1. single As_Si defect in the first atomic layer of Ti5Si3(0001) (Si/Ti termination): rev-vdW-DF2 As height above the topmost atoms of the clean surface 0.13 Å, As offset from the lattice site 0.13 Å, nearest-neighbor As–Ti distance 2.55 Å, net Bader charge of As -1.36 e, maximum host-atom displacement 0.13 Å
2. zirconium mononitride [Fm-3m], free-standing wire, 0.81 nm across and running along [110],, 14 atoms per repeat, as Zr7N7, 300 K, current along the wire, by projection on atomic spheres: r²SCAN (remark: magnetic here, unlike the bulk, perhaps spuriously; a lower magnetic state may have been missed) fraction of the ballistic conductance carried by undercoordinated atoms 75.0 %
3. reactant complex (RC) of the oxidative addition IrCl3(g) + NH3(g) → IrH(NH2)Cl3(g), triplet: ωB97X-D3(BJ) entropy minus the summed entropies of the isolated reactants, all at 1 bar and 298 K -137.9 J/(mol K), Hirshfeld charge of the first reactant fragment -0.34 e, sum of atomic spin populations over the first reactant 1.98
4. InGaZnO4 (amorphous, low density, 5.53 g/cm³), Ga atom (bonded to 4 O; to 5 O without the defect; 2.28 Å from the defect) at an O vacancy (charge +2; the missing O was bonded to 2 Ga and 2 Zn; nearest metals Zn at 2.1 Å, Ga at 2.3 Å, Ga at 2.4 Å, Zn at 2.4 Å and Ga at 2.9 Å): r²SCAN (remark: not checked against measurements; a learned potential made the glass; without the cell's charged background, about 0.2 eV higher per unit of positive charge; with the core hole its sign may differ) initial-state contribution to the Ga 1s binding energy shift from the average over Ga atoms in the defect-free film 1.42 eV, ΔEB(Ga 1s, initial state) with respect to the same site in the defect-free cell 0.91 eV
5. cubic aluminium arsenide, fluorine substitutional on arsenic, neutral, F relaxed off the site, like an interstitial beside a vacancy: HSE06 (partly with r²SCAN force constants) + T-matrix and Boltzmann transport (remark: the same calculation in r2SCAN missed its lab check) defect concentration at which κ_latt(300 K) is 10% below its defect-free value 2.4e+18 cm^-3, defect concentration at which κ_latt(300 K) is 50% below its defect-free value 3.1e+19 cm^-3
6. N,N'-dimethylacetamidinate (Me-amd) adlayer on Co/Si-terminated CoSi(100), 1.17 nm² cell, Me-amd: N,N'-dimethylacetamidinate: RPBE//rev-vdW-DF2 (remark: not checked against measurements; a forced packing, past saturation) average formation energy per adsorbate at a coverage of 4.3 nm⁻², relative to gas-phase CH4, NH3 and H2 6.25 eV
7. wurtzite ZnO with 50% Be on the cation sublattice, stress-free, one quasi-random Zn24Be24O48 cell: LDA (remark: not checked against measurements; functionals disagree widely) thickness coupling coefficient kt² 2.7 %
8. clean Rh(111) surface, reaction H2 → H* + H*, 0.99 nm² cell, gas at 10 Pa: transition-state theory on r²SCAN+rVV10 (remark: this method missed its lab check on barriers; no saddle was found; r2SCAN+rVV10's magnetism here may be an artefact) log10 of the reaction probability per surface collision at 250 °C 0.0
9. gaseous TiCl3(OEt), name: trichloro(ethoxo)titanium: r²SCAN-D4//ωB97X-D3(BJ) (remark: not checked against measurements) vertical IE 10.35 eV, electron affinity (vertical) 1.06 eV, electron affinity E(optimized neutral) − E(optimized anion) 1.77 eV, anion VDE 2.24 eV
10. Mg-Si codoped zincblende AlN with 16.7% and 16.7% of the cations replaced, respectively, stress-free, one quasi-random Al32Mg8Si8N48 cell: r²SCAN (remark: not checked against measurements) total energy relative to the wurtzite structure 25.4 meV per formula unit
11. (Ca, Si)-codoped w-AlN with Ca on 8.33% and Si on 8.33% of cation sites, (0001) film at 0% biaxial strain, one quasi-random Al40Ca4Si4N48 cell, single domain: PBEsol (remark: not checked against measurements) elastic stiffness C11 331 GPa, elastic stiffness C12 128 GPa, elastic stiffness C13 109 GPa, elastic stiffness C33 307 GPa, elastic stiffness C44 96 GPa
12. amorphous HfO2 with 6.7 OH per nm², tetrakis(ethylmethylamido)hafnium adsorbed on a full inhibitor layer of butylphosphonic acid (bound by BuPO3H2 + OH* → PC4H10O3* + H2O; 3.3 per nm²), 1.19 nm² cell: transition-state theory on optB88-vdW//r²SCAN+rVV10 (remark: not checked against measurements; one patch of a glass that a learned potential made; with estimated vibrations) lg(k_des/s⁻¹), molecular desorption, T = 150 °C 8.6, lg(k_des/s⁻¹), molecular desorption, T = 250 °C 10.9, lg(k_des/s⁻¹), molecular desorption, T = 350 °C 12.4
13. gaseous MoClBr4, name: tetrabromochloromolybdenum: ωB97M-V//ωB97X-D3(BJ) (remark: not checked against measurements; unsure, as CCSD(T) disagrees; a ground state's spin is unsure) adiabatic IP 9.16 eV
14. gas-phase reaction CuO → Cu + O: a collision-limit estimate on ωB97M(2)//PBE0-D3(BJ) with Lindemann falloff (remark: not checked against measurements) log10 of the upper limit to the rate constant in s⁻¹ at 300 °C in 100 Pa of N2 -18.7
15. Ru-atom interstitial in amorphous SiCN:H film material with hydrogen concentration of 21 at.%, mean over cells' lowest sites: DD-PBE0 on r²SCAN geometries (remark: not checked against measurements; the glass is a bond-switching model; the guest binds to a flaw of the glass in some cells) (0/+) level relative to the valence band maximum 0.86 eV, (-/0) level relative to the valence band maximum 2.71 eV
16. Si(100)-(2×1), with one H on each dimer atom, C atom (in C5H13O2Si; bonded to 2 H, C and Si) of the adsorbed product of the step Si-H* + Si(nPr)(OMe)3 → Si-Si(nPr)(OMe)2* + MeOH, coverage 0.85 per nm²: HSE06 ΔSCF on r²SCAN+rVV10 geometries (remark: not checked against measurements; the product may have lower forms) core-level C 1s binding-energy shift (relative to C bonded to 2 H, C and Si in gaseous Si(nPr)(OMe)3) -0.96 eV
17. gaseous GeHMe2Cl, name: chlorodimethylgermane: ωB97M-V//ωB97X-D3(BJ) (remark: not checked against measurements; the ion is at best metastable) anion VDE 2.12 eV
18. an isolated pair of neutral C and F atoms, lowest electronic state found, spin-unrestricted: scalar-relativistic r²SCAN ⟨S^2⟩ at 0.05 Å separation 3.75, ⟨S^2⟩ at 0.07 Å separation 0.76, ⟨S^2⟩ at 0.1 Å separation 0.77, ⟨S^2⟩ at 0.125 Å separation 0.77, ⟨S^2⟩ at 0.15 Å separation 3.75, ⟨S^2⟩ at 0.2 Å separation 3.75
19. SO2Cl2/α-cristobalite SiO2(101), single-silanol density 4.9 nm⁻², coverage 0.61 per nm², intact: r²SCAN+rVV10 (remark: this method missed its lab check) E_ads (negative for stable adsorption) -0.48 eV
20. gas-phase dissociative ionization e⁻ + GaMePh → GaMe⁺ + Ph + 2 e⁻: PBE0-D3(BJ)//ωB97X-D3(BJ) (remark: not checked against measurements) reaction threshold energy from thermochemistry at 0 K 9.60 eV
21. the reaction MoO2(NH3)Cl2* → MoO2Cl2* + NH3* on Mo/N-terminated β-Mo2N(001): r²SCAN+rVV10//rev-vdW-DF2 (remark: the same calculation in rev-vdW-DF2 missed its lab check) forward barrier Ea,fwd, referenced to the adsorbed reactant 0.98 eV
22. amorphous phase of In-Ga-Zn-O with 1:3:6 cation stoichiometry, O atom (bonded to 1 Ga and 2 Zn; 2.55 Å from the defect) at an O vacancy holding one H (charge -1; as H on metal; the missing O was bonded to 2 Ga and 1 Zn; nearest metals Ga at 1.8 Å, Zn at 2.0 Å, Ga at 2.4 Å, Zn at 2.5 Å and Zn at 3.1 Å): r²SCAN (remark: not checked against measurements; a learned potential made the glass; it may ionize in a larger cell; metals trap two of the electrons, and in HSE06 such forms are almost never as stable as charge +1; without the cell's charged background, about 0.2 eV higher per unit of positive charge; with the core hole its sign may differ) initial-state contribution to the O 1s binding energy shift from the average over O atoms in the defect-free film -0.46 eV, ΔEB(O 1s, initial state) with respect to the same site in the defect-free cell -0.21 eV
23. Br⁻ + SiHCl2⁺ ion-pair channel of gas-phase SiHCl2Br under electron impact: r²SCAN-D4//ωB97X-D3(BJ) (remark: not checked against measurements) reaction threshold energy from thermochemistry at 0 K 8.49 eV
24. diamond-cubic germanium [Fd-3m]: PBEsol (partly with r²SCAN force constants) + Boltzmann transport (3- and 4-phonon and isotope scattering) (remark: the host's gap nearly or wholly closes in this functional; only informally compared with measurements) kL (T = 200 K) 79.6 W/(m·K), kL (T = 300 K) 49.9 W/(m·K), kL (T = 400 K) 36.1 W/(m·K), kL (T = 600 K) 22.4 W/(m·K); vs expt.: thermal conductivity 58 W/(m K) (300 K)